Simulation summary

SrNbNO₂ in P4mm; LDA; calculated min. direct gap: 1.943 eV; vs expt.: SrNbNO2 (perovskite, I4/mcm): band gap 1.8 eV (powder, UV-vis diffuse reflectance spectroscopy)